DFT results

Task: estimate the HSE12s result for TiAl2 (Cmmm, No. 65).
Answer: volume per atom 16 Å3/atom
When it is measured, the volume is 16.09 Å³/atom (diffraction).

Q: What does DFT-HSE06 give for Ba2Sr2AsSbI2 (P2/m, No. 10) (fixed Ba2Sr2AsSbBr2 cell)?
A: The mean nearest-neighbour distance is 3.258 angstrom and the ⟨dNN⟩ (I site, 6-fold coordination) is 3.569 angstrom.